Computed values

Formula, Space group, Case, experiment, Functional, Result
V3MoO6, R3, (10-14) surface, -, r²SCAN, surface energy 1.7 J/m2
Ba2MnTiO5, Ima2, -, -, "r2SCAN+U, with HSE06's ε∞", static dielectric constant 22
ZrNb3(112) surface, "Immm, No. 71", -, -, r²SCAN, surface energy 1.9 J/m2
NdZnAsO, "P4/nmm, No. 129", -, -, r²SCAN, volume 18 Å³/atom
monoclinic SrBiO3, -, -, volume 15.38 Å³/atom (diffraction), r²SCAN, volume 16 Å³/atom
Ba3Sn2, "P43212, No. 96", -, -, "at 0 K, r2SCAN+rVV10", largest clamped Pockels coefficient r 0.70 pm/V; largest clamped n³r 57.1 pm/V; clamped n³r over the permittivity along the field in the best direction 2.08 pm/V
Ag2InAlSe2S2, C2, (110) surface, -, r²SCAN, surface energy 0.4 J/m2
BeGeP2, I-42d, -, -, "AMSET without the carriers' screening of phonons (r2SCAN's bands fitted to HSE06's, with spin-orbit coupling)", share of polar phonons in the pure crystal's scattering of holes at 600 K 82 %; ratio of the best axis's peak power factor with holes at 600 K by AMSET to the worst axis's at that doping 1.0; peak power factor with holes at 600 K by AMSET along the best axis 62.7 μW/(cm K²); conductivity with 10¹⁹ holes per cm³ at 600 K by AMSET 120 S/cm; mobility with 10¹⁹ holes per cm³ at 600 K by AMSET 75 cm²/(V s)
SrTb2Se4(001) surface, "Pnma, No. 62", -, -, r²SCAN, surface energy 0.6 J/m2
In4GeS4, Pa-3, (210) surface, -, r²SCAN, surface energy 0.6 J/m2
Sb3TeS2, P-3m1, -, -, r2SCAN+D4, formation energy -0.2 eV/atom
CsO3, "P21/c, No. 14", -, -, HSE, computed band gap 3.2 eV
Hf4C2N, "C2/m, No. 12", -, -, "the Boltzmann equation for a metal (r2SCAN, scaled by Ziman's formula, with PBEsol's spin-orbit correction)", phonon-limited resistivity at 77 K by Ziman's formula 3.87 μΩ cm
Mn5Fe, Cmmm, -, -, r²SCAN, volume 14 Å³/atom
La4AgTe3, "P2/c, No. 13", -, -, r2SCAN+rVV10, shear modulus 23 GPa; Young's modulus 61 GPa
AgZn2InTe4(102) surface, "I-42m, No. 121", -, -, r2SCAN+rVV10, ionization potential 5.3 eV